Computed values

1. K₂ZnSn₂Se₆ in P4/ncc: PBE0 volume 32 Å³ per atom [experiment: volume = 29.55 Å³/atom (293 K, diffraction)]
2. B20 FeGe in P213: rVV10 volume 13 Å³ per atom [experiment: volume = 12.89 Å³/atom (diffraction)]
3. crednerite (CuMnO₂): rVV10 volume 12 Å³ per atom [experiment: volume = 11.38 Å³/atom (diffraction)]
4. δ-yttrium sulfide in P2₁/m: DFT-LDA volume 22 Å³ per atom [experiment: volume = 23.57 Å³/atom (293 K, diffraction)]
5. trippkeite (copper(II) metaarsenite): r²SCAN+D4 volume 15 Å³ per atom [experiment: volume = 14.65 Å³/atom (diffraction)]
6. LiClO4 in Pnma: rVV10 volume 12 Å³ per atom [experiment: volume = 12.05 Å³/atom (diffraction)]
7. sodium metasilicate (Na₂SiO₃) in Cmc2₁: HSE06 hybrid DFT volume 13 Å³ per atom [experiment: volume = 12.58 Å³/atom (diffraction)]
8. indium hydroxide (In(OH)₃) in R-3: DFT (PBEsol) volume 9 Å³ per atom
9. chalcopyrite LiGaTe2 in I-42d: rev-vdW-DF2 volume 30 Å³ per atom
10. CaTe₂O₅ in P2₁/c: r²SCANh volume 17 Å³ per atom [experiment: volume = 16.87 Å³/atom (293 K, diffraction)]
11. C14 LaOs₂: SCAN volume 19 Å³ per atom [experiment: LaOs2 (Fd-3m): volume = 19.29 Å³/atom (diffraction)]
12. Rb₂In₂(Te₄O₁₀)(TeO₃)₂ in P-1: revTPSS volume 18 Å³ per atom [experiment: volume = 17.27 Å³/atom (298 K, diffraction)]
13. orthorhombic zinc germanium nitride: r2SCAN meta-GGA volume 11 Å³ per atom [experiment: volume = 11.40 Å³/atom (diffraction)]
14. KBO2 in R-3c: PET-OMATPES (a learned potential that was trained on r²SCAN), at its own relaxed structure and not DFT's volume 14 Å³ per atom [experiment: volume = 14.37 Å³/atom (diffraction)]
15. calcium magnesium orthosilicate olivine: DFT (PBE) volume 13 Å³ per atom [experiment: volume = 12.20 Å³/atom (diffraction)]
16. B2 IrAl in Pm-3m: revPBE+D3 volume 13 Å³ per atom